DFT results

Within r²SCAN, L21 AlAu2Sc is found to have an enthalpy of formation of -0.73 eV per atom. Within r²SCAN+U, Mn2Sn3O8 [C2/m] is found to have an enthalpy of formation of -1.92 eV per atom. cobalt manganese oxide (Co2Mn3O8) [No. 31] was studied in r²SCAN+U, where its cell volume per atom equals 10.1 Å^3/atom. Experimentally, it has a volume of 10.16 Å³/atom (diffraction). Within G0W0 with the Bethe-Salpeter equation (from r²SCAN), HgMoO4 [C2/c] is found to have a G0W0-BSE energy of the first direct exciton of 3.71 eV and a calculated exciton binding energy included in the optical gap of 0.53 eV. The (10-14) surface of CuCrS2 [R3m] was studied in r²SCAN (remark: may be polar), where its surface formation energy equals 0.69 J m-2. A (001) slab of Co-In compound CoIn2 [No. 70] (non-spin-polarized) was studied in GGA-PBEsol, where its surface formation energy equals 1.04 J m-2. Within r²SCAN+U, Co3BO7P [No. 8] is found to have an enthalpy of formation of -1.99 eV per atom. tin vanadium oxide (SnV6O12) [No. 148] was studied in r²SCAN+U, where its calculated bandgap equals 0.00 eV. Zn2As2O7 [C2/m] was studied in derived from r²SCAN and from AFQMC on cohesion (with the RPA's size correction), where its volume-normalised AFQMC cohesive energy equals 0.3451 eV/Å³. Within diffusion Monte Carlo on cohesion (with LDA's fixed nodes, against r²SCAN), KSbP2S6 [No. 4] is found to have a diffusion Monte Carlo correction to the cohesive energy of 0.00 eV per atom. trirutile MgSb2O6 was studied in r²SCAN, where its cell volume per atom equals 11.2 Å^3/atom. In experiments on it, the volume is 10.97 Å³/atom (diffraction). Within r²SCAN, rhodium iron germanide (Rh2FeGe) [No. 139] is found to have an enthalpy of formation of -0.40 eV per atom. Within r²SCAN, alpha-MnTe (11-22) [No. 194] (remark: may be polar) is found to have a surface formation energy of 0.71 J m-2. lead titanium oxide (PbTi3O7) [No. 11] was studied in HSE, where its calculated minimum direct energy gap equals 3.63 eV. Within r²SCAN, tantalum silicide (Ta2Si) [No. 140] is found to have an enthalpy of formation of -0.61 eV per atom. As measured, it has a formation enthalpy of -29.3 kcal/mol (298 K). Sr3As14 [P21/c] was studied in HSE, where its calculated bandgap equals 1.78 eV. AlRb2H4F [No. 123] was studied in AFQMC on the volume (against r²SCAN), where its volume correction ΔV/V from AFQMC equals -2.3 %. the Tc-Pd compound Tc3Pd [No. 194] was studied in r²SCAN, where its cell volume per atom equals 14.3 Å^3/atom. NaCl-type BaPo was studied in HSE, where its calculated bandgap equals 2.11 eV. Fe3Al2B2 [Cmmm] was studied in r²SCAN (remark: the magnetic order is undecided), where its total magnetic moment per atom equals 0.00 Bohr magnetons per atom. A (001) slab of calcium bismuth vanadium oxide (CaBi6V4O20) [No. 2] was studied in r²SCAN, where its surface formation energy equals 0.48 J m-2. Within r²SCAN, the (111) surface of Cu2Sb-type MnAlGe [P4/nmm] is found to have a work function φ of 4.45 eV. cesium copper manganese chloride (Cs2CuMnCl6) [No. 12] was studied in r²SCAN, where its enthalpy of formation equals -1.68 eV per atom. Ni2In-type Co2Ge (11-20) was studied in r²SCAN (remark: perhaps lowered by a distortion), where its surface formation energy equals 1.41 J m-2. Within r²SCAN, Sc5Si2Te2 [Cmce] (no spin) is found to have a modulus of elasticity in shear of 48.7 GPa and a Young's modulus (Y) of 120 GPa. KAlO2 [Fd-3m] was studied in HSE, where its calculated minimum direct energy gap equals 4.56 eV. molybdenum iron carbide (Mo2Fe21C6) [No. 225] was studied in r²SCAN, where its modulus of elasticity in shear equals 108 GPa and its Young's modulus (Y) equals 282 GPa. Within r²SCAN, Mg5SeS4 [No. 166] is found to have a cell volume per atom of 18.2 Å^3/atom. TiOsGe [Ima2] was studied in r²SCAN, where its total magnetic moment per atom equals 0.00 Bohr magnetons per atom. Within PBEsol+DMFT at 600 K with U = 6.2 eV, J = 0.76 eV and a fixed double counting, CrIn4 [Im-3m] (u: 6.2, j: 0.76, double counting: fixed, bands: pbesol, kelvin: 600) is found to have a relative DMFT spectral weight of the magnetic ions at the poorer gap edge (taken as 0 for no gap or a gap set by a wide band) of 0.00 %. Within the RPA on the spins' coupling (on r²SCAN+U's orbitals), PbFe2As2O10H2 [No. 12] is found to have an E_AFM − E_FM (RPA) of -28 meV per magnetic atom. Te2Se [P63mc] was studied in r²SCAN+rVV10, where its enthalpy of formation equals 0.04 eV per atom.